DFT results

crystal; space group; system; theory; remark; mean atomic volume [Å^3/atom]; experiment
ordered CdSe0.5S0.5; #156; SL with (m, n) = (3, 3); PET-MAD-S 1.6+D3(BJ) (machine-learned potential); -; 26.6; -
GaAl4N2As3; I-4m2; -; AM05; -; 16.8; -
Sc2Rh3In2; #166; -; MACE-MPA-0 (machine-learned potential); -; 18.6; -
ordered AlP0.8Sb0.2; #82; under biaxial strain of -1.5% in the (001) plane; PBEsol; -; 21.6; -
TlInZnSiTe4; I222; +1% uniaxial strain along [100]; HSE06; -; 31.1; -
CoRhAs2; #31; -; PET-OMat-S (machine-learned potential); -; 14.8; -
HgTe; F-43m; at 4 GPa; r2SCAN; -; 32.7; HgTe (F-43m) at ambient pressure: volume = 33.85 Å³/atom (diffraction)
LiSrZnF6; #149; -; HISS; -; 13.4; -
MgScCu; #189; -; vdW-DF3-opt1; -; 18.0; -
ordered AgNiAs0.5P0.5; #99; -; PBEsol; -; 14.5; -
TaTe2H; #160; -; PET-OMAD-S+D3(BJ) (machine-learned potential); -; 18.3; -
MnAlSn; I4mm; -; PET-OMat-S (machine-learned potential); -; 15.7; -
CdGa2Se2Te2; C2; -; r²SCAN+D3(BJ); -; 28.8; -
ordered AlP0.8As0.2; #119; uniaxially strained by -3.6% along [100]; MS-B86bl; -; 20.9; -
ordered Mg0.4Cd0.4Hg0.2Se; #44; -; SevenNet-0 (machine-learned potential); -; 28.9; -
Ta2CSi; #31; -; MACE-MPA-0 (machine-learned potential); -; 14.1; -
TiLi; P4/nmm; -; r2SCAN; -; 18.8; -
TiIn; #123; -; LDA; -; 17.7; -
Mg4LaZn; P4/mmm; -; r²SCAN+rVV10; -; 23.0; -
BaCdCu2Zn; #119; -; r2SCAN; -; 21.7; -
ordered Hf0.5Zr2Ti0.5Sn; #12; -; PBEsol; -; 20.7; -
GaGeTe; #12; -; rVV10; doubtful: it relaxed to a cell whose proportions differ from the given one's by over 8%; 29.2; -
SrCO3; #160; under biaxial strain of -1.5% in the (11-20) plane; r2SCAN; -; 12.5; unstrained SrCO3 (Pnma): volume = 12.95 Å³/atom (diffraction)
LiAlS2O8; #12; -; MS-PBEl; doubtful: it relaxed to a cell whose proportions differ from the given one's by over 8%; 12.0; -
Zr4Sc2C3; C2/m; -; optPBE-vdW; -; 17.4; -
Nb6Mn4AgPd; #139; -; MS0; -; 15.1; -
BaTaO3; #221; -; r2SCAN; -; 13.7; -
SnGe7; I-42m; -; LDA; -; 19.1; -
Ba2ZnCuP2; P-6m2; -; vdW-DF-cx; -; 23.3; -
ordered Si0.5Ge0.5; #164; -; Tersoff (force field); -; 21.3; -
Sn3NO4F3; #146; at 5 GPa; PBEsol; -; 14.3; -
In4Ga3Sb3As4; #160; -; PBEsol; -; 28.4; -